First-principles data

orthorhombic AlCo2NiPtSi in I212121
functional: HSE06
volume: 13.2 Å³ per atom

rhombohedral Hg3KNa2PSb in R3m
functional: PBEsol
volume: 29.0 Å³ per atom

wurtzite BeO
functional: PBEsol
volume: 6.9 Å³ per atom
expt.: volume 6.90 Å³/atom (diffraction)

tetragonal Cr3Sb8W in P422
functional: PBEsol
volume: 19.9 Å³ per atom

orthorhombic ordered Zn2Al0.5Ga1.5O5 in Fmm2
functional: MACE-MPA-0 (machine-learned potential)
volume: 11.0 Å³ per atom

rhombohedral ordered BaS0.5Te0.5 in R3m
functional: AM05
volume: 37.0 Å³ per atom

rhombohedral GaGdIr3Y in R3m
functional: r2SCAN
volume: 17.9 Å³ per atom

tetragonal Mg4Sr in I4/m
functional: HSE06
volume: 28.3 Å³ per atom
expt.: Mg4Sr (P63/mmc): volume 30.15 Å³/atom (diffraction)

orthorhombic Cl2Pb
functional: PBEsol
volume: 25.5 Å³ per atom
expt.: volume 25.91 Å³/atom (diffraction)

MoTi in Pm-3m
functional: PET-OMat-S (machine-learned potential)
volume: 15.8 Å³ per atom

triclinic ordered SrSe1.5S1.5 in P1
functional: PET-MAD-S 1.6 (machine-learned potential)
volume: 26.8 Å³ per atom

rhombohedral Ag2Cl6NaSc in R3
functional: HSE06
volume: 24.6 Å³ per atom

monoclinic ordered In0.25Ga0.25Al0.5P in Cm, -1.5% (001) biaxial strain
functional: PBEsol
volume: 21.1 Å³ per atom

BaSnS3 in R-3c
functional: r2SCAN
volume: 25.4 Å³ per atom

rhombohedral F6NaRh in R-3
functional: SevenNet-0 (machine-learned potential)
volume: 13.7 Å³ per atom

cubic Cs2NaAlF6 in Fm-3m, -2% biaxial strain in the (001) plane
functional: PBEsol
volume: 15.6 Å³ per atom
expt.: unstrained Cs2NaAlF6 (R-3m): volume 16.42 Å³/atom (diffraction)

cubic FeIrTiZn in F-43m
functional: PBEsol
volume: 13.1 Å³ per atom

cubic Ca3O5Si in P-43m
functional: HSE06
volume: 13.7 Å³ per atom
expt.: Ca3O5Si (Cm): volume 13.36 Å³/atom (diffraction)

In2Ni3Se2 shandite, -0.75% (11-20) biaxial strain
functional: PET-OMAD-S (machine-learned potential)
volume: 16.4 Å³ per atom

rhombohedral Ag3FrRb2Sb2 in R-3m
functional: rev-vdW-DF2
volume: 34.3 Å³ per atom

tetragonal AuCuSn in P42/mmc
functional: PBEsol
volume: 18.7 Å³ per atom

zinc-blende BiGa in F-43m
functional: PBEsol
volume: 31.7 Å³ per atom

γ′-GaSe
functional: r2SCAN+D3(BJ)
volume: 24.6 Å³ per atom
expt.: GaSe (P63/mmc): volume 24.24 Å³/atom (diffraction)

trigonal PtS3Se3Sn2 in P3m1
functional: LDA
remark: doubtful: it relaxed to a cell whose proportions differ from the given one's by over 8%
volume: 21.3 Å³ per atom

cubic CdPd7 in Fm-3m, -1.2% uniaxial strain parallel to [110]
functional: MACE-MPA-0 (machine-learned potential)
volume: 16.0 Å³ per atom

tetragonal Al4SrY in I-4m2
functional: r2SCAN+SOC
volume: 24.9 Å³ per atom

orthorhombic ordered Ga0.25In0.75Sb0.75As0.25 in Pmm2
functional: vdW-DF3-opt1
volume: 31.6 Å³ per atom

orthorhombic BeHg3S2Se2 in Fmm2, +2% (001) biaxial strain
functional: PBEsol
volume: 23.7 Å³ per atom

rhombohedral ordered Hg0.8Zn0.2Se0.4Te0.6 in R3m, -1% (11-20) biaxial strain
functional: PBEsol
volume: 30.6 Å³ per atom

BaS3 in Aea2
functional: PET-OMAD-S (machine-learned potential)
volume: 27.4 Å³ per atom
expt.: BaS3 (P21212): volume 24.16 Å³/atom (diffraction)

tetragonal AuPdZn in I4mm, +2.25% (001) biaxial strain
functional: r2SCAN+SOC
volume: 15.2 Å³ per atom

triclinic Br3ClORbV in P1
functional: HSE06
volume: 31.9 Å³ per atom